Compound; Space group; Method; Result; expt.
Ba1 Co2 F6; Fm-3m; hybrid DFT (HSE06); "computed least direct gap 5.03 eV; density 4.58 g/cm³; energy above competing phases 35 meV/atom"; -
Ac2MgGeO6; R-3; DFT (r2SCAN); computed least direct gap 4.91 eV; -
As4 Be2 Ge1 Si1; C2; hybrid DFT (HSE06); computed least direct gap 1.68 eV; -
Rb2CoTe3O12; R-3m; r2SCANh; "computed least direct gap 1.99 eV; density 5.45 g/cm³; energy above competing phases -21 meV/atom"; -
S5 Te1 W3; Pnma; hybrid DFT (HSE06); "computed least direct gap 1.59 eV; computed band gap with spin-orbit coupling 1.53 eV"; -
InSe; Pnnm; hybrid DFT (HSE06); "computed least direct gap 2.05 eV; density 5.70 g/cm³; energy above competing phases 47 meV/atom"; "InSe (layered): smallest direct gap 1.42 eV (optical); InSe (phase not stated): density 5.55 g/cm³"
Na1 O6 S1 Ta1; I4/mcm; hybrid DFT (HSE06); computed least direct gap 4.65 eV; -
NaSn2I5; Cmcm; hybrid DFT (HSE06); computed least direct gap 1.76 eV; -
SrCd2As2; P-3m1; r2SCAN+rVV10; computed least direct gap 0.69 eV; -
Ir1 Mg3 O6; Ia-3; hybrid DFT (HSE06); computed least direct gap 1.94 eV; -
Ag1 K2 Se4 V1; Fddd; hybrid DFT (HSE06); "computed least direct gap 2.00 eV; computed band gap with spin-orbit coupling 1.91 eV"; -
Li2GeSe3; Cmc21; hybrid DFT (HSE06); "computed least direct gap 2.73 eV; computed band gap with spin-orbit coupling 2.45 eV"; -
F12 Li1 Mg2 Na3 Zn2; I4₁/acd; hybrid DFT (HSE06); computed least direct gap 7.30 eV; -
Bi4O7; P-1; hybrid DFT (HSE06); computed least direct gap 2.32 eV; band gap 1.89 eV (optical gap quoted from earlier work)
Al1 C1 N1 Si1; Pca2₁; hybrid DFT (HSE06); computed least direct gap 3.67 eV; -
Al2 Rb1 Sb1 Te2; P-4m2; hybrid DFT (HSE06); "computed least direct gap 1.75 eV; computed band gap with spin-orbit coupling 1.54 eV"; -